Computed values

r2SCAN+D3(BJ) predicts that an atomically thin sheet of 3R-MoSe2 (2-layer slab) has a calculated band gap of 1.29 eV. In the lab, MoSe2 (3-layer polytype, R3m) shows an optical gap of 1.4 eV (nanostructure, 2 layers, 4 K, photoluminescence).
GGA-PBE gives Zr-site Ti in ZrPtSi (space group No. 62) (x_Ti = 25%) a calculated gap between filled and empty levels of 0.000 eV.